r²SCAN run on CO2 (space group P6222, No. 180) finished: atomic volume = 8.0 Å3/atom; vs observed: CO2 (Pa-3): volume = 14.82 Å³/atom (150 K, diffraction)
GFN1-xTB (tight binding) run on Al3PAs2 (space group P3m1, No. 156), lattice parameters set to Ga3PAs2 values finished: lowest ω_opt(Γ) (< 0 if imaginary) = 54.17 cm^-1
PET-OMAD-S (machine-learned potential) run on Ta5Nb3C8 (space group R3m) finished: lowest ω_opt(Γ) (< 0 if imaginary) = 54.17 cm^-1
PBEsol run on hcp Ru (space group P63/mmc), at 16 GPa finished: volumetric strain = -4.058 %
PBEsol run on ZrSi5C3Ge3 (space group Pm, No. 6) finished: mean first-shell distance ⟨R⟩ for the Zr site = 2.326 angstrom
GFN1-xTB (tight binding) run on beta-Sn (space group I41/amd), +2% biaxial strain in the (001) plane finished: atomic volume = 23.0 Å3/atom; vs observed: unstrained Sn (I41/amd): volume = 27.06 Å³/atom (298 K, diffraction)
r²SCAN run on HfSiC2 (space group P-6m2, No. 187) (remark: doubtful: it includes the strain energy of another functional's geometry) finished: enthalpy of formation = 0.34 eV/atom
LDA run on MnRhIn2 (space group Fm-3m, No. 225), under 3 GPa pressure finished: density of states N(E) averaged over approximately E_F ± 0.2 eV = 1.021 states/eV per atom, average Fermi velocity = 2.968 10⁵ m/s, spin polarization near the Fermi level = -51.14 %, maximum atom-resolved spin moment = 3.251 μB
PET-OMat-S (machine-learned potential) run on RuNi4Si10 (space group Immm) finished: G_VRH = 44.49 GPa, isotropic Young's modulus in the Voigt–Reuss–Hill (VRH) scheme = 121.9 GPa, ν_VRH = 0.370, speed of sound (longitudinal, polycrystalline) = 6.563 km/s, S-wave velocity of the polycrystalline material = 2.984 km/s, θ_D^el = 418.9 K
MACE-MPA-0 (machine-learned potential) run on ScTiCu2 (space group P4/mmm), -3.6% biaxial strain in the (001) plane, other dimensions held finished: energy relative to the unstrained structure = 29.04 meV per atom, average in-plane stress (tensile positive) = -8.634 GPa
r²SCAN run on LuSc2AlN4 (space group I-4m2) finished: ρ_calc = 6.372 g/cm3, average nearest-neighbor distance = 2.171 angstrom, length of lattice vector a = 4.520 angstrom, c = 8.876 angstrom, ⟨d⟩ from the Lu site to its 6 NNs = 2.263 angstrom
LDA run on InGaAlSb3 (space group P3m1, No. 156), +2.25% axial strain in the [1-100] direction (remark: doubtful: it includes the strain energy of another functional's geometry) finished: energy relative to the unstrained structure = 6.015 meV per atom
LDA run on HfSTe (space group P3m1, No. 156) finished: density of states N(E) averaged over approximately E_F ± 0.2 eV = 0.254 states/eV per atom, average Fermi velocity = 4.306 10⁵ m/s
PET-OMAD-S (machine-learned potential) run on Co4GeSi3 (space group R3, No. 146), under 4.5 GPa pressure finished: atomic volume = 10.7 Å3/atom
PBE+D3(BJ) run on Al2SeS (space group P-6m2, No. 187), +1.6% (0001) biaxial strain finished: atomic volume = 23.4 Å3/atom
r²SCAN run on β-Zn2V2O7 finished: length of lattice vector a = 6.503 angstrom, b-axis lattice constant = 8.494 angstrom, c = 4.987 angstrom, ρ_calc = 4.293 g/cm3, average nearest-neighbor distance = 1.768 angstrom, β angle of the conventional unit cell = 104.6 deg
r²SCAN run on NaNbO3 (space group R3m, No. 160), +1.6% (0001) biaxial strain finished: length of lattice vector a = 5.671 angstrom, c = 6.820 angstrom, ρ_calc = 4.299 g/cm3, average nearest-neighbor distance = 2.018 angstrom, shortest O nearest-neighbour distance = 1.889 angstrom, maximum first-shell O–neighbour separation r_max = 2.114 angstrom; vs observed: unstrained NaNbO3 (orthorhombic, Pbcm): density = 4.55 g/cm³
PBEsol+U run on ilmenite-type MnSnO3 (space group R-3) finished: calculated energy band gap = 1.13 eV
HSEsol run on ScTeCl, 2D slab finished: calculated direct gap E_g,dir = 3.022 eV
PET-OMat-S (machine-learned potential) run on Co2Pt3Al5 (space group Cmmm, No. 65) finished: atomic volume = 13.6 Å3/atom
PBE run on ZrTiS4 (space group P4/nbm, No. 125), P4/nbm before relaxation finished: enthalpy of formation = -1.19 eV/atom
PBE run on Hf4ZrTa5Si6 (space group P3, No. 143), +3.6% (0001) biaxial strain finished: density of states N(E) averaged over approximately E_F ± 0.4 eV = 0.631 states/eV per atom
MACE-MPA-0 (machine-learned potential) run on Sc2PbTiO6 (space group Pmn21) finished: atomic volume = 12.4 Å3/atom
PBE run on CuCdAsBr, sheet finished: vacuum work function = 4.94 eV
WC run on InGa3Al2P6 (space group Cm) (remark: doubtful: it includes the strain energy of another functional's geometry) finished: enthalpy of formation = -0.41 eV/atom
PBE run on SnSi4C5 (space group R3m, No. 160), uniaxial [0001] strain of +1.6%, laterally clamped finished: conduction-band effective mass = 0.34 m₀
mBJ run on Ga6NP5 (space group C222, No. 21) (remark: doubtful) finished: conduction-band effective mass = 0.20 m₀
PBEsol run on KCdSb (space group P4/nmm), -3% biaxial strain in the (001) plane finished: length of lattice vector a = 4.633 angstrom, c = 8.402 angstrom, ρ_calc = 5.033 g/cm3, average nearest-neighbor distance = 3.104 angstrom, shortest Sb nearest-neighbour distance = 2.927 angstrom, maximum first-shell Sb–neighbour separation r_max = 2.927 angstrom; vs observed: unstrained KCdSb (tetragonal, P4/nmm): a = 4.778, c = 8.277 Å (powder XRD)
PBE run on Co2Ni2VSi3 (space group Pm) finished: ρ_calc = 6.564 g/cm3, average nearest-neighbor distance = 2.294 angstrom, length of lattice vector a = 4.897 angstrom, b-axis lattice constant = 3.874 angstrom, c = 4.952 angstrom, β angle of the conventional unit cell = 94.03 deg
PBEsol run on GaSe, 2D slab, lattice parameters set to GaTe values finished: directionally averaged hole effective mass (harmonic mean) = 0.992 m₀
MACE-MPA-0 (machine-learned potential) run on CaCu5-type YNi5, +1% (0001) biaxial strain finished: energy relative to the unstrained structure = 2.373 meV per atom, average in-plane stress (tensile positive) = 2.723 GPa
HSE06@PBE run on Ba2AlTaO6 (space group Fm-3m, No. 225) finished: calculated direct gap E_g,dir = 5.457 eV